DFT results

According to GW (G0W0 from PBEsol), ordered Ge0.25Si0.75 in P-4m2 (under biaxial strain of -1.5% in the (100) plane) has a calculated Eg^dir of 0.827 eV.
According to DFT (PBEsol), ordered AlP0.5As0.5 in Pmn21 (+1.6% (001) biaxial strain, out-of-plane dimension fixed) has an average nearest-neighbour interatomic distance of 2.416 Å, a minimum first-shell coordination distance d_min of Al of 2.397 Å and a largest Al–ligand distance in the first coordination shell of 2.483 Å.
At the rigid-ion Morse (force field) level, MgZn5O6 in P-4m2 (+1.5% uniaxial strain along [100]) shows a volume per atom of 11.8 Å³ per atom.
According to MACE-MPA-0 (machine-learned potential), Ga3In3N4Sb2 in Cm (under biaxial strain of +1.5% in the (100) plane) has a volume per atom of 19.0 Å³ per atom.
At the rev-vdW-DF2 level, Se2TaTe2W in P3m1 (under biaxial strain of +2% in the (0001) plane) shows a strain along the (0001) plane normal of -0.836 %.
At the MACE-MPA-0 (machine-learned potential) level, Ba2O6PSb in Fm-3m shows a Hill-averaged shear modulus GH of 48.42 GPa, a VRH Young's modulus of 129.1 GPa, a Poisson's ratio (Hill) of 0.334, a polycrystalline longitudinal sound velocity of 5.555 km/s, a transverse elastic wave velocity in the polycrystal of 2.777 km/s and a θD^el of 386.3 K.
According to DFT (PBEsol), CGe3Si4 in Amm2 has a DOS within ~0.2 eV of EF of 0.130 states/eV per atom.
At the DFT (PBEsol) level, In6O12W in R-3 (under biaxial strain of -0.75% in the (0001) plane) shows a volume per atom of 12.2 Å³ per atom. Measurements on unstrained In6O12W (R-3) find a volume of 12.19 Å³/atom (diffraction).
At the r²SCAN+rVV10 level, BiGeS7Sb3 in P3m1 shows a density ρ of 5.045 g/cm3, an average nearest-neighbour interatomic distance of 2.700 Å, a unit-cell parameter a of 3.903 Å, a lattice constant c of 21.74 Å and a d_avg (S site to first-shell neighbours) of 2.775 Å.
At the DFT (PBE) level, L12 Fe3Pt in Pm-3m (+2% uniaxial strain along [001]) shows a total magnetic moment per atom of 2.02 μB per atom. In the lab, unstrained Fe0.75Pt0.25 (alloy, Fm-3m) shows a saturation moment per atom of 2.27 μB (experiment).
At the DFT-LDA level, B2 RuAl in Pm-3m (at 2 GPa) (remark: without LO-TO splitting) shows a highest Γ-point phonon frequency of 330 cm-1.
According to PBEsol+D3, KLaSn2O6 in I-42m (-2.25% biaxial strain in the (001) plane, other dimensions held) has an electron effective mass m* of 0.31 m_e.
According to PBE+U, EuNdO4Tb in Pnma has a unit-cell parameter a of 10.10 Å, a b of 3.521 Å and a lattice constant c of 12.24 Å.
At the DFT (PBEsol) level, Ag3Cu3Sn2 in Pmm2 (under biaxial strain of -3% in the (001) plane) shows a largest Ag–ligand distance in the first coordination shell of 3.173 Å and a strain along the (001) plane normal of 4.970 %.
According to optB88-vdW, Au3Ag4In5 in Cm (-2.25% biaxial strain in the (010) plane, other dimensions held) (remark: doubtful) has a strain energy per atom of 11.83 meV/atom.
According to DFT (PBEsol), CdHgSSe in R3m (under uniaxial strain of -1% in the [0001] direction) has an average strain perpendicular to the loading direction of 0.316 %.